Simulation summary

| Formula | Space group | Case | Functional | Calculated widest gap near the Fermi level [eV] | Calculated gap between filled and empty levels [eV] | measured |
|---|---|---|---|---|---|---|
| La3CrAlS7 | P63, hexagonal | neutral S-site vacancy (site 2 of 3), 24-atom supercell | r2SCAN meta-GGA | 0.272 | 0.000 | - |
| ordered HfS0.8Se1.2 | P-1, triclinic | - | HSE06+D3(BJ) | 1.345 | 1.345 | HfS0.8Se1.2 (alloy, CdI2-type layered hexagonal, P-3m1): band gap = 1.54 eV (300 K, optical absorption) |
| Rb2PdHg2Cl8 | C2/m | - | HSE06 hybrid DFT | 3.514 | 3.514 | - |
| CdZn4Te5 | I-4 | neutral Te interstitial, 30-atom cell | HSEsol | 1.744 | 1.744 | - |